3R-WS2 (R3m), sheet, 2 layers by SCAN → theoretical lowest direct bandgap 1.885 eV; vs experimental value: bulk WS2 (3R, R3m): smallest direct gap 2.06 eV (77 K, A exciton transition energy, exciton binding not added)
WZ InP, (10-10) surface, film thickness 10.9 Å by PBE+D3(BJ) → theoretical lowest direct bandgap 1.027 eV; vs experimental value: InP (P63mc): band gap 1.42 eV (nanostructure, 300 K, photoluminescence)
AgInTe2 chalcopyrite by LDA (remark: doubtful: the gap is so narrow that the bands may be crossed or inverted) → theoretical lowest direct bandgap 0.058 eV; vs experimental value: smallest direct gap 1.12 eV (300 K, absorption)
MgCdZnO3 (Cm, #8), (010) surface, film thickness 5.0 Å by r2SCAN+D3(BJ) → theoretical lowest direct bandgap 2.075 eV
CsKSnCl6 (F-43m, #216), (110) surface, film thickness 14.9 Å by PBE0@PBE → theoretical lowest direct bandgap 4.757 eV
HgZnSe2 (P3m1, #156), (11-20) surface, film thickness 8.3 Å by LAK → theoretical lowest direct bandgap 1.695 eV
Sb2S3 (Pnma, #62) by HSE06@PBE → theoretical lowest direct bandgap 1.723 eV; vs experimental value: smallest direct gap 1.72 eV (single crystal, optical absorption)
Ga2AlP3 (Imm2, #44), (010) surface, film thickness 11.7 Å by HSE06@PBE → theoretical lowest direct bandgap 2.472 eV
Mo2SeS3 (Cm, #8), two-dimensional (2D) nanosheet, number of layers: 1 by vdW-DF-C09 → theoretical lowest direct bandgap 1.719 eV
Si, (111) surface, hydrogen-terminated film, 12.6 Å thick by HSE06@PBE → theoretical lowest direct bandgap 2.345 eV; vs experimental value: bulk Si (diamond, Fd-3m): smallest direct gap 3.45 eV (single crystal, onset of direct transitions)
Ga2AlN3 (P3m1, #156), (11-20) surface, film thickness 4.8 Å by HSE06 → theoretical lowest direct bandgap 2.507 eV; vs experimental value: Ga2AlN3 (alloy, P63mc): band gap 4.09 eV (film, photoluminescence peak)
LaH3 (Fm-3m, #225), (110) surface, film thickness 5.9 Å by LDA → theoretical lowest direct bandgap 0.954 eV; vs experimental value: bulk LaH3 (Fm-3m): optical gap 1.87 eV